DFT results

With r2SCAN meta-GGA, we obtain for Ca6La6O3(BO3)8 [P-62m] an energy of formation of -3.3 eV per atom.

With r2SCAN meta-GGA, we obtain for Na2C2 [I41/acd] a volume of 18 Å³ per atom. As measured, it has a volume of 17.13 Å³/atom (diffraction).

With r2SCAN meta-GGA, we obtain for hexagonal Zr<sub>2</sub>BS [P6<sub>3</sub>/mmc] a density of 5.66 g/cm³, an energy above competing phases of -53 meV/atom and a states at Fermi level of 0.40 per eV per atom.

With r2SCAN+rVV10, we obtain for tetragonal ordered KGa<sub>0.5</sub>Al<sub>0.5</sub>Si [P-4m2] a density of 2.62 g/cm³, a cohesive energy of 3.16 eV/atom and a states at Fermi level of 0.17 per eV per atom.

With optB86b-vdW, we obtain for trigonal Li<sub>2</sub>Cu<sub>3</sub>H [P-3m1] a volume of 10 Å³ per atom.

Calculations on rhombohedral germanium diiodide [R-3m] with r2SCAN+D4 yield a calculated excess of a free layer's least direct gap over its band gap of 0.35 eV, a depth of a free layer's highest filled level below the vacuum's of 6.04 eV, a step in the vacuum level across a free layer of 0.00 eV, a calculated excess of a free layer's band gap over the crystal's of 0.19 eV and a net moment of a free layer of 0 μB per nm².

With at 0 K, the Pockels tensor, we obtain for monoclinic ScTaO<sub>3</sub>F<sub>2</sub> [C2/c] a largest clamped Pockels coefficient r of 0.00 pm/V, a largest clamped n³r over the permittivity along the field of 0.00 pm/V and a clamped n³r in the best direction of 0.0 pm/V.

With r2SCAN meta-GGA, we obtain for tetragonal Sc<sub>2</sub>PtAu [P4/mmm] a volume of 19 Å³ per atom.

Calculations on orthorhombic BaSi<sub>2</sub>Se<sub>5</sub> [Pnma] with r2SCAN+rVV10 yield an energy of formation of -1.0 eV per atom.

Calculations on hexagonal SrCu [P6<sub>3</sub>/mmc] with r2SCAN+rVV10 yield a density of 4.10 g/cm³, an energy above competing phases of -25 meV/atom, a cohesive energy of 3.09 eV/atom and a states at Fermi level of 0.50 per eV per atom.

With r2SCAN meta-GGA, we obtain for tetragonal K<sub>2</sub>Cd<sub>2</sub>SnSb [P4mm] a phonon-limited resistivity at 300 K along the best direction of 20.45 μΩ cm, a ratio of the highest to the lowest resistivity by direction of 42.37, a phonon-limited resistivity at 77 K by Ziman's formula in r2SCAN of 6.70 μΩ cm, a rise of the phonon-limited resistivity with temperature at 300 K in r2SCAN of 0.34 % per K, a Drude lifetime of the electrons at 300 K in r2SCAN of 16.3 fs and a plasma energy in r2SCAN of 3.15 eV.

With r2SCAN+rVV10, we obtain for monoclinic RbAuBr<sub>3</sub> [C2/m] a density-of-states mass of the electrons of 1.05 mₑ, an electron mass in the lightest direction of 0.09 mₑ, an electrons' distance to the next band at their edge of 3.35 eV, a density-of-states mass of the holes of 0.83 mₑ, a hole mass in the lightest direction of 0.20 mₑ and a hole mass in the heaviest direction of 1.56 mₑ.